First-principles data

| Compound | Space group | System | Theory | Remark | Result | experimental value |
|---|---|---|---|---|---|---|
| Au₂HgCl₃I | #1 | - | GGA-PBEsol | doubtful: it relaxed to a cell whose proportions differ from the given one's by over 8% | B0 6 GPa | - |
| PdNiGe | #129 | [110] axis strained uniaxially by +1% | r²SCAN | without LO-TO splitting | highest optical phonon frequency at Γ 292 cm-1 | - |
| BAlIn2N3P | Amm2 | - | HSE12s | doubtful: it includes the strain energy of another functional's geometry | energy relative to the composition-weighted average of BAl₃N₃P and BIn₃N₃P in their Amm2 forms 68.99 meV/atom | - |
| Mg₃ZnO₄ | #12 | - | GGA-PBEsol | - | minimum optical phonon frequency ω_min at the Γ point (imaginary modes negative) 152.5 cm-1; orientation-averaged phonon thermal conductivity at 300 K 13.54 W/(m·K); mean phonon thermal conductivity κph at 300 K, excluding phonon-isotope scattering 14.06 W/(m·K) | - |
| ScNbO4 | Cmc21 | - | r²SCAN | - | minimum optical phonon frequency ω_min at the Γ point (imaginary modes negative) 56.70 cm-1 | - |
| Al₃BN₂P₂ | #115 | - | PET-OMAD-S (machine-learned potential) | - | ΔHf -0.79 eV/atom | - |
| CaCdAl₈O₁₄ | #5 | - | GGA-PBEsol | - | static k value 18.1 | - |
| TiNb₂Al₂ | #127 | - | HSE | - | volume per atom 16.8 Å3/atom | - |
| As₂S₃ | #62 | - | rVV10 | - | ΔHf -0.23 eV/atom | As2S3 (α, orpiment, P21/c): formation enthalpy -85.8 kJ/mol, or -0.178 eV/atom (298.15 K) |
| InAlPAs | #160 | - | r²SCAN | - | Debye temperature from elastic wave velocities 347.0 K | - |
| ε-Cu₃Sn | #59 | biaxial ε∥ = +0.8%, (001) plane | r²SCAN | - | first-shell Sn bond distance (max.) 2.767 Å; εzz (z normal to the (001) plane) -1.024 % | - |
| Heusler MnCo₂Ge | - | under 7.5 GPa | r²SCAN | - | calculated band-gap energy 0.00 eV | MnCo2Ge (L21 Heusler, Fm-3m) at ambient pressure: band gap 0 eV (metallic, no gap) |
| IrCu | #221 | - | HSE | - | density of states within about 0.2 eV of the Fermi energy 1.472 states/eV per atom; mean magnitude of the group velocity on the Fermi surface 3.850 10⁵ m/s | - |
| Ca₄PbTeSe₄ | #87 | - | PET-OMAD-S (machine-learned potential) | - | ΔHf -1.65 eV/atom | - |
| Y2CuAg | Amm2 | - | HSE | - | density of states within about 0.2 eV of the Fermi energy 0.644 states/eV per atom; mean magnitude of the group velocity on the Fermi surface 3.838 10⁵ m/s | - |
| RbLi₅Bi₂ | #156 | - | PBEsol+D3(BJ) | - | calculated band-gap energy 0.00 eV | - |